First-principles data

Compound  Symmetry  Case  measured  Method  Result
Ca$_2$RhVO$_6$  P4/mmm  -  -  PBE  average DOS within approximately ±0.2 eV of the Fermi level 0.448 states/eV per atom
CaPbTe$_2$  P4/mmm  -  -  optB88-vdW  average electron effective mass 0.14 m_0
PtPd$_2$IrSi$_4$  Pm  -  -  SevenNet-l3i5 (machine-learned potential)  average volume per atom 15.0 Å³/atom
HfVSe4  Cmmm  -  -  PBEsol  enthalpy of formation -0.82 eV/atom
TaWC$_2$  R$\bar{3}$m  -  -  LDA  average volume per atom 10.5 Å³/atom
Cu$_2$MnPbS$_4$  I$\bar{4}$2m  -  -  MACE-MPA-0 (machine-learned potential)  G$_{VRH}$ 8.86 GPa; Young's modulus (Voigt–Reuss–Hill average) 25.26 GPa; elastic stiffness constant C$_{11}$ 72.34 GPa; elastic stiffness constant C$_{12}$ 55.65 GPa; elastic stiffness constant C$_{13}$ 51.23 GPa; elastic stiffness constant C$_{33}$ 54.99 GPa
1T-tin(IV) selenide  -  -1.5% [1$\bar{1}$00] uniaxial strain  unstrained SnSe2 (CdI2 type (C6), P-3m1): band gap 1.0 eV (indirect)  GW (G0W0 from PBE)  theoretical band-gap energy 0.69 eV
cobalt dichloride (CoCl$_2$)  -  two-dimensional (2D) nanosheet, uniaxially strained by +0.75% along a shortest lattice vector  -  SevenNet-0 (machine-learned potential)  lowest q = 0 optical phonon frequency ν$_{opt}$ (minus sign if imaginary) 138.8 cm^-1
rocksalt germanium monoselenide  Fm$\bar{3}$m  -  GeSe (Pnma): bulk modulus 37.9 GPa  PET-OMAD-S (machine-learned potential)  bulk modulus 71 GPa
YMnBi2  I4/mmm  +1.5% biaxial strain in the (100) plane  -  MACE-MPA-0 (machine-learned potential)  total energy per atom referenced to zero strain 2.743 meV per atom; average in-plane stress (tensile positive) 1.114 GPa
Sc$_4$In$_3$N$_7$  C2/m  -  -  PBE  theoretical smallest direct gap 1.714 eV
aluminium monoselenide (AlSe)  -  two-dimensional (2D) nanosheet, uniaxial strain of +1.5% parallel to the shortest primitive vector, no Poisson relaxation  -  LDA  harmonic mean of the directional hole effective masses 0.721 m_0; total energy per atom referenced to zero strain 1.441 meV per atom; uniaxial stress (tension positive) 0.643 N/m